{"formula": "L10 NiPt", "sg": "P4/mmm, #123", "xc": "LDA", "electronic density of states near the Fermi level (within about 0.2 eV) [states/eV per atom]": 1.744, "spin polarisation in the vicinity of the Fermi level [%]": -39.15, "maximum site-projected spin moment [Bohr magnetons]": 0.644, "expt.": "Ni0.5Pt0.5 (alloy, Fm-3m): ordered moment 0.28 μB (for Ni, magnetic diffuse neutron scattering)"}
{"formula": "NiCu5", "sg": "P4/mmm", "case": "+0.5% uniaxial strain along [100]", "xc": "PBEsol", "electronic density of states near the Fermi level (within about 0.2 eV) [states/eV per atom]": 0.465, "E_strain [meV atom⁻¹]": 0.146, "σ (uniaxial, tension positive) [GPa]": 0.798}
{"formula": "Mo2RhCoAl4", "sg": "R-3m", "case": "at 12 GPa", "xc": "PBE", "electronic density of states near the Fermi level (within about 0.2 eV) [states/eV per atom]": 1.175, "spin polarisation in the vicinity of the Fermi level [%]": -55.99, "maximum site-projected spin moment [Bohr magnetons]": 0.884}
{"formula": "HfTiN2", "sg": "P4/mmm, #123", "xc": "LAK", "electronic density of states near the Fermi level (within about 0.2 eV) [states/eV per atom]": 0.422, "mean magnitude of the group velocity on the Fermi surface [10⁵ m/s]": 7.205}
{"formula": "MnCoNi2", "sg": "Pmmm", "xc": "PBEsol", "remark": "not the ground state", "electronic density of states near the Fermi level (within about 0.2 eV) [states/eV per atom]": 1.249, "mean magnitude of the group velocity on the Fermi surface [10⁵ m/s]": 2.082, "spin polarisation in the vicinity of the Fermi level [%]": 7.61, "maximum site-projected spin moment [Bohr magnetons]": 2.532}
{"formula": "In2AlNAs2", "sg": "P3m1, #156", "case": "at 4.5 GPa", "xc": "PBE", "electronic density of states near the Fermi level (within about 0.2 eV) [states/eV per atom]": 0.167}
{"formula": "Cr3Fe3Ni2C2", "sg": "P-4m2", "xc": "PBEsol", "remark": "doubtful", "electronic density of states near the Fermi level (within about 0.2 eV) [states/eV per atom]": 1.062, "spin polarisation in the vicinity of the Fermi level [%]": -19.86, "maximum site-projected spin moment [Bohr magnetons]": 1.661}
{"formula": "ZrNbRe2", "sg": "C2/m, #12", "xc": "PBEsol", "electronic density of states near the Fermi level (within about 0.2 eV) [states/eV per atom]": 0.555, "mean magnitude of the group velocity on the Fermi surface [10⁵ m/s]": 6.133}
{"formula": "Al2CS", "sg": "R-3m", "case": "+1% uniaxial strain along [1-100], other dimensions held", "xc": "PBE", "electronic density of states near the Fermi level (within about 0.2 eV) [states/eV per atom]": 0.037, "E_strain [meV atom⁻¹]": 1.278, "σ (uniaxial, tension positive) [GPa]": 3.411}
{"formula": "KMnSe2", "sg": "R3m, #160", "xc": "PBEsol", "remark": "not the ground state", "electronic density of states near the Fermi level (within about 0.2 eV) [states/eV per atom]": 0.500, "mean magnitude of the group velocity on the Fermi surface [10⁵ m/s]": 2.135, "spin polarisation in the vicinity of the Fermi level [%]": 95.88, "maximum site-projected spin moment [Bohr magnetons]": 3.758}
{"formula": "TaNb2C3", "sg": "P-3m1, #164", "case": "+1.6% biaxial strain in the (0001) plane", "xc": "LDA", "electronic density of states near the Fermi level (within about 0.2 eV) [states/eV per atom]": 0.355}
{"formula": "GePb2C2", "sg": "R3m", "xc": "optB88-vdW", "electronic density of states near the Fermi level (within about 0.2 eV) [states/eV per atom]": 0.416}
{"formula": "TiAl4", "sg": "R-3m, #166", "xc": "PBEsol", "electronic density of states near the Fermi level (within about 0.2 eV) [states/eV per atom]": 0.577}
{"formula": "Sn2NP", "sg": "R-3m", "xc": "rev-vdW-DF2", "electronic density of states near the Fermi level (within about 0.2 eV) [states/eV per atom]": 0.391, "mean magnitude of the group velocity on the Fermi surface [10⁵ m/s]": 8.439}
{"formula": "CoB", "sg": "Pnma, #62", "case": "+2.4% uniaxial strain along [010], other dimensions held", "xc": "rSCAN", "remark": "doubtful", "electronic density of states near the Fermi level (within about 0.2 eV) [states/eV per atom]": 0.188}
{"formula": "Cu3Te2", "sg": "P4mm, #99", "case": "+4.5% biaxial strain in the (001) plane", "xc": "PBE", "electronic density of states near the Fermi level (within about 0.2 eV) [states/eV per atom]": 0.467}
{"formula": "Cu2Cl3", "sg": "R-3c", "xc": "PBEsol", "electronic density of states near the Fermi level (within about 0.2 eV) [states/eV per atom]": 1.156}
{"formula": "Zr2Ga", "sg": "I4/mcm, #140", "case": "on the lattice of Zr2Ni", "xc": "PBEsol", "electronic density of states near the Fermi level (within about 0.2 eV) [states/eV per atom]": 0.808}
{"formula": "BiPd", "sg": "Pm-3m, #221", "xc": "r²SCAN", "electronic density of states near the Fermi level (within about 0.2 eV) [states/eV per atom]": 0.380, "mean magnitude of the group velocity on the Fermi surface [10⁵ m/s]": 10.70, "energy relative to the Cmc21 phase [meV atom⁻¹]": 85.15}
{"formula": "Ga3N2As", "sg": "P3m1, #156", "case": "-1% biaxial strain in the (0001) plane", "xc": "MS2", "electronic density of states near the Fermi level (within about 0.2 eV) [states/eV per atom]": 0.114}
{"formula": "Ag5NiSn2", "sg": "Pmm2, #25", "case": "+4.5% shear strain between [001] and [010]", "xc": "r²SCAN", "electronic density of states near the Fermi level (within about 0.2 eV) [states/eV per atom]": 0.342, "E_strain [meV atom⁻¹]": 1.634, "σ_shear [GPa]": 0.692}
{"formula": "alpha-AuTi3", "sg": "Pm-3m, #221", "xc": "WC", "electronic density of states near the Fermi level (within about 0.2 eV) [states/eV per atom]": 1.586}
{"formula": "HfTaSiGe", "sg": "Pmm2, #25", "xc": "r2SCAN+rVV10", "electronic density of states near the Fermi level (within about 0.2 eV) [states/eV per atom]": 0.423}
{"formula": "GeSi3C3Sn", "sg": "R3m", "case": "+1% uniaxial strain along [1-100], other dimensions held", "xc": "GFN1-xTB (tight binding)", "electronic density of states near the Fermi level (within about 0.2 eV) [states/eV per atom]": 0.111}
{"formula": "TaRhCo2", "sg": "P4/mmm", "xc": "revPBE", "electronic density of states near the Fermi level (within about 0.2 eV) [states/eV per atom]": 0.894, "mean magnitude of the group velocity on the Fermi surface [10⁵ m/s]": 2.929}
{"formula": "MnRuO3", "sg": "R3c, #161", "case": "-2% biaxial strain in the (0001) plane", "xc": "PBE", "electronic density of states near the Fermi level (within about 0.2 eV) [states/eV per atom]": 0.392, "spin polarisation in the vicinity of the Fermi level [%]": 92.77, "maximum site-projected spin moment [Bohr magnetons]": 2.885, "E_strain [meV atom⁻¹]": 4.305, "half-trace of the in-plane stress tensor (compression negative) [GPa]": -3.424}
{"formula": "RuW7", "sg": "Im-3m, #229", "case": "+1.6% uniaxial strain along [111]", "xc": "PBE", "electronic density of states near the Fermi level (within about 0.2 eV) [states/eV per atom]": 0.722, "E_strain [meV atom⁻¹]": 4.450, "σ (uniaxial, tension positive) [GPa]": 5.484}
{"formula": "TiNbRu4IrAl3", "sg": "Amm2, #38", "xc": "r²SCAN", "electronic density of states near the Fermi level (within about 0.2 eV) [states/eV per atom]": 0.333}
{"formula": "Nb3Cr2N5", "sg": "C2/m, #12", "case": "+1.2% biaxial strain in the (100) plane", "xc": "PBE", "electronic density of states near the Fermi level (within about 0.2 eV) [states/eV per atom]": 0.503, "spin polarisation in the vicinity of the Fermi level [%]": 20.59, "maximum site-projected spin moment [Bohr magnetons]": 2.193, "E_strain [meV atom⁻¹]": 4.513, "half-trace of the in-plane stress tensor (compression negative) [GPa]": 5.691}
{"formula": "CoNi3Ge2Si2", "sg": "Pm, #6", "case": "+1.5% biaxial strain in the (001) plane, other dimensions held", "xc": "r²SCAN", "electronic density of states near the Fermi level (within about 0.2 eV) [states/eV per atom]": 0.275}
{"formula": "antiperovskite Fe3RhN", "xc": "revTPSS", "electronic density of states near the Fermi level (within about 0.2 eV) [states/eV per atom]": 0.786, "spin polarisation in the vicinity of the Fermi level [%]": -43.91, "maximum site-projected spin moment [Bohr magnetons]": 2.608}
{"formula": "Zn4VN4", "sg": "P-43m, #215", "case": "at 10 GPa", "xc": "TPSS", "electronic density of states near the Fermi level (within about 0.2 eV) [states/eV per atom]": 0.284, "spin polarisation in the vicinity of the Fermi level [%]": 83.70, "maximum site-projected spin moment [Bohr magnetons]": 0.906}